orthorhombic Ta₄Zn₃ (space group Pnma, no. 62) (non-spin-polarized) was studied in DFT (r2SCAN), where its formation energy equals -0.1 eV per atom.
Within r2SCAN+rVV10, NH4Mo2F13 (space group P1) is found to have a volume of 11 Å³ per atom.
tetragonal TiRu₂O₆ (space group I4/mmm, no. 139) was studied in DFT (r2SCAN), where its formation energy equals -1.7 eV per atom.
Within DFT (r2SCAN), tetragonal Fe₆H (space group P4̄m2, no. 115) is found to have a largest atomic moment of 2.81 μB, a magnetisation of 2.49 T, a size of the spin polarisation at Fermi level of 52 % and a lead of parallel spins over the best other order of 197 meV per magnetic atom.
CaPd5C3 (space group P-3) was studied in DFT (r2SCAN), where its density equals 7.95 g/cm³, its energy above competing phases equals 137 meV/atom, its cohesive energy equals 5.16 eV/atom and its states at Fermi level equals 0.55 per eV per atom.
hexagonal V₂Mn₃Ge (space group P6₃/mmc, no. 194) was studied in DFT (r2SCAN), where its bulk modulus equals 67 GPa.
Within r2SCAN+U, orthorhombic rubidium ferrite (RbFeO₂) (space group Pna2₁, no. 33) is found to have a net magnetic moment of 0.0 μB per atom.
rhombohedral ordered Sn₀.₂₅Ge₀.₅Si₀.₂₅ (space group R3̄m, no. 166) was studied in DFT (r2SCAN), where its density equals 4.84 g/cm³, its energy above competing phases equals 80 meV/atom, its cohesive energy equals 3.84 eV/atom and its states at Fermi level equals 0.01 per eV per atom.
monoclinic Zr₂SiSe₆ (space group Pm, no. 6) was studied in r2SCAN+rVV10, where its theoretical band gap equals 0.5 eV.
Mg4(BH4)(BO3)2F (space group C2) was studied in r2SCAN+rVV10, where its bulk modulus equals 67 GPa.
Within DFT (r2SCAN), orthorhombic InZr₂SiN₅ (space group Pbcn, no. 60) is found to have a formation energy of -1.1 eV per atom.
Within DFT-PBEsol, orthorhombic WAsBr (space group Pnma, no. 62) is found to have a volume of 22 Å³ per atom.
Within DFT (r2SCAN), MnNi4Be2Ga (space group P4/nmm) (remark: the magnetic order is undecided) is found to have a largest atomic moment of 3.58 μB, a magnetisation of 0.00 T, a size of the spin polarisation at Fermi level of 0.00 % and a lead of parallel spins over the best other order of -3 meV per magnetic atom.
Within DFT (r2SCAN), tetragonal Li₅Ba₄B₃₀ (space group P4/m, no. 83) (remark: the magnetic order is undecided) is found to have a largest atomic moment of 0.06 μB, a magnetisation of 0.03 T and a size of the spin polarisation at Fermi level of 2 %.
Within r2SCANh, MgBeTe2 (space group I-42d) is found to have a theoretical band gap of 3.0 eV.
hexagonal Ru₃Ge (space group P6₃/mmc, no. 194) was studied in DFT (r2SCAN), where its largest atomic moment equals 0.66 μB, its magnetisation equals 0.44 T, its size of the spin polarisation at Fermi level equals 30 % and its lead of parallel spins over the best other order equals 27 meV per magnetic atom.
Within r2SCAN+rVV10, rhombohedral Th₃BiSb₃(022̄1) surface (space group R3c, no. 161) is found to have a surface energy of 1.1 J/m².
Within DFT (r2SCAN), delta-yttrium(II) hydride is found to have a shear modulus of 58 GPa and a Young's modulus of 142 GPa. In the lab, it shows a shear modulus of 56.6 GPa (polycrystal, resonant ultrasound spectroscopy) and a Young's modulus of 139 GPa (polycrystal, resonant ultrasound spectroscopy).
Within DFT (r2SCAN), tetragonal KBaLaScInN₄ (space group P4/nmm, no. 129) is found to have a formation energy of -0.7 eV per atom.
Within DFT (r2SCAN), tetragonal Mg₃W₅Ag₂ (space group P4/mmm, no. 123) is found to have a density of 12.10 g/cm³, an energy above competing phases of 702 meV/atom, a cohesive energy of 4.46 eV/atom and a states at Fermi level of 0.42 per eV per atom.
Within r2SCAN+U, PbNi6O8 (space group Fm-3m) is found to have a net magnetic moment of 0.0 μB per atom.
ScRu3Au (space group P2/c) was studied in DFT (r2SCAN), where its net magnetic moment equals 0.0 μB per atom.
orthorhombic La₂V₅Sb₃ (space group Amm2, no. 38) was studied in r2SCAN+rVV10, where its formation energy equals -0.7 eV per atom.
rhombohedral calcium ferrate(IV) (CaFeO₃) (space group R3̄c, no. 167) was studied in r2SCAN+U, where its theoretical band gap equals 0.0 eV.